Computed values

galena (PbS) (Fm-3m, #225), (001) surface plane, 14.9 Å film; r2SCAN meta-GGA; CBM depth below vacuum: 3.3 eV [experiment: PbS (Fm-3m): electron affinity 4.6 eV (300 K)]
Li$_3$As(110) surface (Fm-3m, #225), 6.5 Å film; PBE+D3(BJ); CBM depth below vacuum: 3.4 eV
GaN(10-10) surface, 8.3 Å film; HSE06@PBE; CBM depth below vacuum: 3.7 eV [experiment: electron affinity 4.06 eV ((10-10) face, scanning tunnelling spectroscopy in vacuum)]
LaOI (P4/nmm, #129), two-dimensional crystal, 2 layers; HSE06@PBE; CBM depth below vacuum: 1.9 eV
Ga$_2$SeS (R3m, #160), two-dimensional crystal, 2 layers; HSE06@PBE (remark: doubtful); CBM depth below vacuum: 3.5 eV
In2Ga3P5 (R3m), (11-20) surface, 5.9 Å film; DFT-LDA; CBM depth below vacuum: 5.0 eV
monoclinic Ge4SSeTe2 (010) surface (Cm, No. 8), 10.0 Å thick; r2SCAN meta-GGA; CBM depth below vacuum: 4.1 eV
Ga$_2$AlP$_3$(11-20) surface (P3m1, #156), 3.8 Å film; DFT-LDA; CBM depth below vacuum: 4.0 eV
Pb$_2$SSe(11-20) surface (P3m1, #156), 8.4 Å film; optB88-vdW; CBM depth below vacuum: 3.7 eV
Na2Te (Fm-3m), (110) surface, 10.4 Å film; DFT-LDA; CBM depth below vacuum: 2.9 eV
layered perovskite KLaTiO$_4$(100) surface, 7.6 Å film; DFT (PBEsol); CBM depth below vacuum: 1.6 eV
AlN(10-10) surface, 8.1 Å film; DFT (PBEsol); CBM depth below vacuum: 3.1 eV [experiment: AlN (P63mc): electron affinity 1.9 eV]